DFT results

1. TiCo₆Al₅ in Cmmm, orthorhombic: SevenNet-l3i5 (machine-learned potential) cell volume per atom 11.9 Å³/atom
2. Al5NPAs3 in R3m, at 3 GPa: PET-MAD-S 1.6 (machine-learned potential) cell volume per atom 19.1 Å³/atom
3. Cs₂Mg₂KTlTe₄ in Cm, monoclinic: MACE-MPA-0 (machine-learned potential) cell volume per atom 43.6 Å³/atom
4. Ca2WTiO6 in C2/m: r²SCAN cell volume per atom 11.6 Å³/atom
5. Sr₂CoZnO₂S₂ in P3m1, trigonal: GGA-PBEsol cell volume per atom 18.2 Å³/atom
6. TiZr₆Bi in P-3, trigonal: MACE-MPA-0 (machine-learned potential) cell volume per atom 22.7 Å³/atom
7. Ti₂Co₈Zn₃InGa₂ in I4/mmm, tetragonal: GGA-PBEsol cell volume per atom 11.9 Å³/atom
8. Y4S3O4 in Amm2, at 3 GPa: HSE cell volume per atom 16.3 Å³/atom
9. Sr2ScAuO6 in Fm-3m, at 3 GPa: GGA-PBEsol cell volume per atom 12.5 Å³/atom
10. CaZnGe₂O₆ in R-3, rhombohedral: MACE-MPA-0 (machine-learned potential) cell volume per atom 12.8 Å³/atom [observed: CaZnGe2O6 (C2/c): volume 12.01 Å³/atom (298 K, diffraction)]
11. NiAgAu₂In₂ in P3m1, trigonal: WC cell volume per atom 17.5 Å³/atom
12. ordered In₀.₈₇₅Ga₀.₁₂₅Sb in P-4m2, tetragonal, -0.8% uniaxial strain along [110]: GGA-PBEsol cell volume per atom 33.8 Å³/atom
13. Ti₂CuAl in Pmmm, orthorhombic: GGA-PBEsol cell volume per atom 14.7 Å³/atom
14. TiMo3 in Fm-3m: vdW-DF3-opt2 cell volume per atom 15.5 Å³/atom
15. MnNi2Li in Fm-3m: MS-B86bl cell volume per atom 11.4 Å³/atom
16. AuMnS2 in C2/c: MACE-MPA-0 (machine-learned potential) cell volume per atom 19.2 Å³/atom
17. antimony oxysulfide in C2/m, monoclinic: rev-vdW-DF2 cell volume per atom 21.8 Å³/atom [observed: Sb2OS2 (P-1): volume 22.01 Å³/atom (diffraction)]
18. chalcopyrite copper aluminum sulfide in I-42d, tetragonal: revM06 cell volume per atom 18.8 Å³/atom [observed: volume 18.38 Å³/atom (diffraction)]
19. ordered Hf₀.₄Ti₀.₆N in I4/mmm, tetragonal: GGA-PBEsol cell volume per atom 10.2 Å³/atom
20. α-gallia in R-3c, rhombohedral: HSE cell volume per atom 9.7 Å³/atom [observed: Ga2O3 (C2/m): volume 10.44 Å³/atom (273 K, diffraction)]
21. Pd₄Ag₅ in Immm, orthorhombic, +1.5% biaxial strain in the (100) plane: PET-MAD-S 1.6 (machine-learned potential) cell volume per atom 16.5 Å³/atom
22. Ta₃VC₄ in Pm-3m, cubic: TM cell volume per atom 10.6 Å³/atom
23. Cd₂Ge₃O₈ in C2/m, monoclinic: CHGNet 0.3.0 (machine-learned potential) cell volume per atom 11.9 Å³/atom
24. ordered Mg₃Ga₀.₅Al₀.₅ in P4/mmm, tetragonal: DFT-LDA cell volume per atom 19.8 Å³/atom
25. ordered Ba₀.₂₅Ca₀.₇₅GeO₃ in Pm, monoclinic: SevenNet-l3i5 (machine-learned potential) cell volume per atom 11.3 Å³/atom
26. SrAu₅Zn in I-4m2, tetragonal: MACE-MPA-0 (machine-learned potential) cell volume per atom 20.2 Å³/atom
27. Cu2HgSnSTe3 in Cm, +1% uniaxial strain along [010]: GGA-PBEsol cell volume per atom 27.2 Å³/atom
28. MnCoPt₆Ni in Fmm2, orthorhombic: GGA-PBEsol cell volume per atom 13.8 Å³/atom
29. ordered PbSi₁.₅Ge₁.₅C in R3m, rhombohedral: r²SCAN cell volume per atom 20.0 Å³/atom
30. ordered NiS₀.₅Se₀.₅ in I-4m2, tetragonal: PET-OMat-S (machine-learned potential) cell volume per atom 17.3 Å³/atom
31. C20H24N4O10 in P-1, at 1.5 GPa: PET-MAD-S 1.6+D3(BJ) (machine-learned potential) cell volume per atom 8.4 Å³/atom [observed: C20H24N4O10 (P-1) at ambient pressure: volume 9.40 Å³/atom (90 K, diffraction)]
32. PbGeSi₃ in Imm2, orthorhombic: GGA-PBEsol cell volume per atom 23.8 Å³/atom